First-principles data

hybrid DFT (HSE06) run on CsNaC2 [Pbcm], neutral interstitial hydrogen, 32-atom cell finished: calculated width of the largest electronic gap close to E_F = 3.692 eV, calculated HOMO-LUMO energy gap ΔE_HL = 0.352 eV, net spin magnetisation per cell = 1 μB, largest on-site spin moment = 0.067 μB
DFT-PBEsol run on Mn2Fe5 [P-1] finished: net magnetization = 1.73 μB per atom
hybrid DFT (HSE06) run on Au9Sn [C2/m] finished: density of states within about 0.2 eV of the Fermi energy = 0.244 states/eV per atom
PET-OMat-S (machine-learned potential) run on HfPt6Ag [P4/mmm] finished: atomic volume = 16.2 Å³/atom
PBEsol+DMFT run on monoclinic Na3VF6, mercury replacing sodium (7-fold site), 16.7% Hg finished: largest paramagnetic-state d-shell local moment at long times = 1.955 μB, highest instantaneous on-site magnetic moment of the d electrons = 2.103 μB
DD-PBE0 run on Zn2GeO4 [I41/amd], tin replacing germanium, 1 in 4 finished: calculated HOMO-LUMO energy gap ΔE_HL = 3.398 eV
DFT (r2SCAN) run on Pd4Se [Fdd2] finished: theoretical density = 10.49 g/cm³, ⟨d_NN⟩ = 2.459 Å, a = 9.953 Å, b-axis length = 11.83 Å, cell length c = 5.426 Å, mean interatomic distance between selenium and its 12 nearest neighbouring atoms = 2.903 Å [expt.: Pd4Se (P-421c): density = 10.74 g/cm³ (pycnometry)]
SG4 run on FeSi2 [P4/mmm], (101) surface, 4.8 Å film finished: E_vac − E_F = 4.50 eV [expt.: FeSi2 (Cmce): work function = 4.7 eV (film, ultraviolet photoelectron spectroscopy)]
DFT (r2SCAN) run on MgAu3Zn4 (010) [C2/m], 3.6 Å film finished: ⟨d_NN⟩ = 2.568 Å, geometric slab thickness excluding atomic radii = 4.664 Å, smallest interatomic separation = 2.463 Å
DFT (r2SCAN) run on Ca2Ag7Al3 [P2/m], neutral Ag-on-Al antisite (next to 7 Ag and 1 Al), 24-atom cell finished: average outward displacement of the defect's nearest neighbors = 0.056 Å, maximum host-atom displacement Δr_max = 0.126 Å
DFT (r2SCAN) run on Ta3W [R-3m], neutral tantalum-site vacancy, 32-atom cell, W-rich finished: formation enthalpy = 3.41 eV
optPBE-vdW run on Co3PtPd (11-20) [R3m], 9.2 Å film finished: density of states within about 0.2 eV of the Fermi energy = 1.113 states/eV per atom, spin polarization ratio near the Fermi energy = -67.97 %, largest on-site spin moment = 1.990 μB
PET-OMat-S (machine-learned potential) run on Ba2VSe3S [P21] finished: atomic volume = 31.0 Å³/atom
DFT (r2SCAN) run on Mg3Au2Ag2 [R-3m], (0001) surface, 6.7 Å film finished: density of states within about 0.2 eV of the Fermi energy = 0.330 states/eV per atom
PET-OMat-S (machine-learned potential) run on Ti3Co4Cu [R-3m], neutral Co vacancy (next to 6 Co, 1 Cu and 7 Ti), 32-atom cell, from the pure elements finished: formation enthalpy = 1.38 eV
sX-LDA run on Fr2NiO2 [I4/mmm], chlorine replacing oxygen, 1 in 10 finished: calculated HOMO-LUMO energy gap ΔE_HL = 1.865 eV, net spin magnetisation per cell = 9.001 μB, largest on-site spin moment = 1.655 μB